Calculated properties

CsCl-type PtMn by revPBE (remark: not the ground state) -> magnetic moment 2.2 μB per atom
NaMgSb [P4/nmm, tetragonal], -3.6% (001) biaxial strain, out-of-plane dimension fixed by PBE+D4 (remark: doubtful: the cell isn't fully relaxed) -> energy relative to the unstrained cell 46.92 meV/atom, mean in-plane stress, positive in tension -3.231 GPa
Co3Ru3Ni2 [Pmm2, orthorhombic] by PBEsol -> volume 11 Å³ per atom
Li2O [Fm-3m], +3.6% biaxial strain in the (110) plane, other dimensions held by GW (G0W0@PBE) -> computed band gap 7.1 eV; vs measured: unstrained Li2O (Fm-3m): optical gap = 6.6 eV (optical absorption)